When the (10-10) surface of Sc2InGaO6 (P-3m1) (8.7 Å film) is calculated with PBEsol, the valence band maximum below the vacuum level is 5.92 eV.

We ran PBE on ZB InP(110) surface (film thickness 6.3 Å) and found that its valence band maximum below the vacuum level is 5.23 eV. In the lab, the (110) surface of InP (F-43m) shows an ionisation energy of 5.69 eV ((110) face, photoelectric threshold).

We ran r²SCAN+rVV10 on Ga3P2Sb(010) surface (Imm2) (film thickness 18.2 Å) and found that its valence band maximum below the vacuum level is 4.76 eV.

When a (110) film of GaAs (about 8 Å thick, with Sb for the outermost As) is calculated with PBEsol, the valence band maximum below the vacuum level is 4.41 eV.

We ran r²SCAN on monoclinic Cu2GeS3(010) surface (film thickness 16.7 Å) and found that its valence band maximum below the vacuum level is 5.17 eV.

When the (010) face of strontium zinc tungsten oxide (Sr2ZnWO6) (P21/c) (film thickness 8.4 Å) is calculated with PBEsol, the valence band maximum below the vacuum level is 5.86 eV.

When the (001) face of rubidium calcium hydride (Rb2CaH4) (I4/mmm) (film thickness 7.3 Å) is calculated with PBEsol, the valence band maximum below the vacuum level is 3.94 eV.

We ran HSEsol on CuYOS(11-20) surface (R3m) (film thickness 9.5 Å) and found that its valence band maximum below the vacuum level is 4.88 eV.

We ran LDA on ordered Mg0.2Zn0.8S(100) surface (Imm2) (film thickness 7.6 Å) and found that its valence band maximum below the vacuum level is 6.34 eV.

We ran WC on ordered Ga0.5Al0.5N(11-20) surface (R3m) (film thickness 7.9 Å) and found that its valence band maximum below the vacuum level is 5.65 eV.

We ran HSE06@PBE on the (11-20) face of sodium tantalum nitride (NaTaN2) (R-3m) (film thickness 6.2 Å) and found that its valence band maximum below the vacuum level is 4.61 eV.

When TiO2-II(010) surface (Pbcn) (film thickness 8.4 Å) is calculated with r²SCAN, the valence band maximum below the vacuum level is 7.47 eV. Measurements on TiO2 (anatase, I41/amd) find an ionisation energy of 7.3 eV (valence band maximum relative to vacuum).

We ran PBEsol on the (001) surface of SrNiO2 (Cmcm) (7.4 Å film) and found that its valence band maximum below the vacuum level is 3.39 eV.

When the (11-20) face of barium scandium tantalum sulfide (Ba2ScTaS6) (R-3) (film thickness 7.1 Å) is calculated with PBE, the valence band maximum below the vacuum level is 5.96 eV.

When a two-dimensional structure of PtPBr (P3m1) (3-layer) is calculated with PBE+D3(BJ) (remark: doubtful), the valence band maximum below the vacuum level is 5.09 eV.

We ran r²SCAN+rVV10 on GaBN2(11-20) surface (P3m1) (film thickness 4.3 Å) and found that its valence band maximum below the vacuum level is 5.41 eV.

When a sheet of Sn2S3Se (Pmc21) (1 layer) is calculated with HSE03 (remark: doubtful), the valence band maximum below the vacuum level is 6.85 eV.

We ran PBEsol on ordered NbAs0.5P0.5(010) surface (Imm2) (film thickness 3.4 Å) and found that its valence band maximum below the vacuum level is 5.07 eV.

We ran HSE06@PBE on rock-salt AgCl(110) surface (Fm-3m) (film thickness 9.6 Å) and found that its valence band maximum below the vacuum level is 6.59 eV. In experiments on AgCl (Fm-3m), the ionisation energy is 7.55 eV (UPS).

When a two-dimensional structure of SbGaSe2Te (R3m) (1L) is calculated with PBE+D4 (remark: doubtful), the valence band maximum below the vacuum level is 4.46 eV.

When α-quartz GeO2(0001) surface (film thickness 5.8 Å) is calculated with PBE, the valence band maximum below the vacuum level is 8.16 eV.

We ran PBE on gamma-TeO2(010) surface (P212121) (film thickness 10.2 Å) and found that its valence band maximum below the vacuum level is 5.82 eV.

We ran PBE+D3(BJ) on a sheet of HfSSe (P3m1) (2 layers) and found that its valence band maximum below the vacuum level is 5.69 eV.

When a two-dimensional structure of 3R-MoS2 (R3m) (1L) is calculated with r²SCAN+D3(BJ), the valence band maximum below the vacuum level is 6.11 eV. As measured, MoS2 (2H monolayer, P63/mmc) has an ionisation energy of 6.02 eV (monolayer, UPS).

We ran PBEsol on the (110) surface of Lu2Si2O7 (C2/m) (5.3 Å film) and found that its valence band maximum below the vacuum level is 6.43 eV.

We ran PBE0@PBE on a sheet of r-BN (R3m) (5 layers) (remark: doubtful) and found that its valence band maximum below the vacuum level is 6.51 eV.

We ran PBEsol on the (010) face of aluminum tantalum oxide (AlTaO4) (Pbcn) (film thickness 16.9 Å) and found that its valence band maximum below the vacuum level is 7.11 eV.

We ran PBE+D4 on CuPt-ordered InP0.5As0.5(11-20) surface (R3m) (film thickness 6.3 Å) and found that its valence band maximum below the vacuum level is 5.01 eV.

We ran PBEsol on the (10-10) surface of MgS (P63mc) (7.0 Å film) and found that its valence band maximum below the vacuum level is 6.64 eV.

When a film, in (100) orientation, of gallium aluminum arsenide (GaAl2As3) (≈10-Å-thick layer, film plane {110} in the underlying cubic frame, outermost As exchanged for P) is calculated with HSE06@PBE, the valence band maximum below the vacuum level is 5.73 eV.

We ran PBE0@PBE on Cs3BrI2(100) surface (Cmmm) (film thickness 6.3 Å) and found that its valence band maximum below the vacuum level is 5.94 eV.

We ran vdW-DF-cx on a sheet of 2H-WTe2 (P63/mmc) (3 layers) and found that its valence band maximum below the vacuum level is 4.79 eV.